DFT results

Within PET-OMAD-S (machine-learned potential), α-Zr in P6$_3$/mmc is found to have a volume of 22 Å³/atom. Experimentally, Zr (P63/mmc) has a volume of 23.28 Å³/atom (diffraction).

A 2D slab of GeSb$_2$Te$_4$ (double layer, interlayer rotation 180°, Te at the Sb top site) was studied in rev-vdW-DF2, where its lattice constant a equals 4.245 Å, its mean distance to the nearest neighbour equals 2.984 Å, its height between the outermost atoms equals 25.18 Å and its spacing of the two layers' centres equals 14.06 Å.